Formula & Space group & System & Theory & Remark & Result & experiment \\
\hline
ZrHfO$_4$ & #115 & +1.6% biaxial strain in the (110) plane, other dimensions held & GW (G0W0 from PBE) & - & calculated smallest direct gap 5.900 eV & - \\
LaPt$_2$GeSn & #25 & - & DFT-LDA & - & density of states within about 0.2 eV of the Fermi level 0.554 states/eV per atom & - \\
Pt$_7$Ir & #65 & -1.5% biaxial strain in the (001) plane & DFT (PBEsol) & - & calculated band gap 0.00 eV & - \\
Fe$_3$VN & #123 & - & DFT (PBEsol) & doubtful & energy of formation -0.29 eV per atom & - \\
Hg$_2$Cd$_2$S$_3$Se & #156 & +2% biaxial strain in the (10-10) plane & DFT (PBEsol) & - & energy relative to the unstrained cell 4.557 meV/atom; mean in-plane stress, positive in tension 1.485 GPa & - \\
Al$_2$TiYO$_6$ & #121 & - & r2SCAN meta-GGA & - & volume 9.6 Å³ per atom & - \\
Ni$_7$PtSi$_8$ & #8 & - & r2SCAN+rVV10 & - & volume 12.3 Å³ per atom & - \\
PdCoF$_4$ & #65 & - & DFT (PBE) & doubtful & density of states within about 0.2 eV of the Fermi level 1.167 states/eV per atom; spin polarisation near the Fermi level -55.46 % & - \\
NiPdSi$_2$ & #26 & - & r2SCAN meta-GGA & - & density of states within about 0.2 eV of the Fermi level 0.259 states/eV per atom & - \\
KNO$_3$ phase IV & - & +1% biaxial strain in the (001) plane & DFT-LDA & - & longest distance from O to its first shell of neighbours 1.253 Å; strain normal to the (001) plane -0.990 % & - \\
TiHfSr$_2$O$_6$ & #123 & +3% biaxial strain in the (110) plane & DFT (PBEsol) & doubtful & hole mass (harmonic mean over directions) 1.310 m_e & - \\
MoWS$_2$Se$_2$ & #6 & -1.5% biaxial strain in the (001) plane & r2SCAN meta-GGA & - & mean electron mass 0.53 electron masses & - \\
MoWSi$_4$ & #67 & -2% biaxial strain in the (010) plane & WC & - & density of states within about 0.4 eV of the Fermi level 0.126 states/eV per atom & - \\
AgTlS & Pnma & - & r2SCAN meta-GGA & - & bulk modulus 34 GPa & - \\
Al$_2$YLaO$_6$ & #121 & -1% biaxial strain in the (001) plane & DFT (PBE) & - & calculated band gap 3.60 eV & - \\
MgZnO2 & P-4m2 & +2.4% biaxial strain in the (001) plane, other dimensions held & HSE06@PBE & - & calculated smallest direct gap 3.424 eV & MgZnO2 (alloy, P63mc): band gap = 4.5 eV (film) \\
Fe3SO6 & R3 & at 10 GPa & HSEsol & - & net moment 0.40 μB per atom & - \\
Sn$_4$S$_5$Se$_3$ & - & 2D form, +4.8% biaxial strain in its plane & r2SCAN meta-GGA & doubtful & ionization potential 6.82 eV & - \\
Ni$_{12}$FeMn$_3$ & #123 & - & MEAM (force field) & without LO-TO splitting & top optical phonon 316 cm⁻¹ & - \\
TiSnPb$_2$O$_6$ & #25 & +2.25% shear strain between [100] and [001] & DFT (PBEsol) & - & energy relative to the unstrained cell 0.967 meV/atom; shear stress 0.893 GPa & - \\
ZnNaHBr$_2$ & #47 & at 5 GPa & DFT (PBE) & - & shear modulus (Hill average) 17.40 GPa; Young's modulus (Hill average) 47.23 GPa & - \\
akimotoite (MgSiO$_3$) & - & - & DFT (PBE) & - & energy relative to the P21/c structure 111.3 meV/atom & - \\
AlGaNSb & #156 & - & PET-OMat-S (machine-learned potential) & - & energy of formation -0.35 eV per atom & - \\
nevskite (BiSe) & - & -1% biaxial strain in the (0001) plane & r2SCAN+D3(BJ) & - & lattice constant a 4.172 Å; lattice constant c 23.69 Å; density 8.034 g/cm³; mean distance to the nearest neighbour 2.915 Å; shortest distance from Se to its first shell of neighbours 2.851 Å; longest distance from Se to its first shell of neighbours 3.086 Å & unstrained BiSe (P-3m1): a = 5.99 Å (298 K); unstrained BiSe (hexagonal, P-3m1): density = 8.4 g/cm³ \\
HfSiO4 & P-421m & - & DFT (PBE) & - & volume 10.3 Å³ per atom & HfSiO4 (I41/amd): volume = 10.73 Å³/atom (diffraction) \\
VTe$_2$ & - & 2D form & PW91 & - & largest spin moment on one atom 0.683 μB & - \\
LiCuGa2Se4 & I-4 & - & DFT (PBEsol) & - & hole mass (harmonic mean over directions) 0.338 m_e & - \\
TiSc$_2$PbO$_6$ & #155 & at 6 GPa & DFT (PBE) & - & hole mass (harmonic mean over directions) 4.489 m_e & - \\
SiNiGe & #194 & - & r2SCAN meta-GGA & - & energy of formation 0.48 eV per atom & - \\
Ga$_2$Sc$_2$SiO$_8$ & #12 & - & DFT (PBEsol) & - & energy of formation -2.76 eV per atom & - \\
BiSH & P4/nmm & - & revPBE & - & mean electron mass 0.18 electron masses & - \\
Pb$_2$SeTe & #115 & - & MACE-MPA-0 (machine-learned potential) & without LO-TO splitting & top optical phonon 117 cm⁻¹ & - \\